crystal, space group, theory, V/N [Å³ per atom], experimental value
monoclinic C14H12F4I2N2, "P21/c, #14", LDA, 10.8, "volume 12.43 Å³/atom (123 K, diffraction)"
rhombohedral Pd3Rh2Fe2, "R3m, #160", MACE-MPA-0 (machine-learned potential), 14.3, -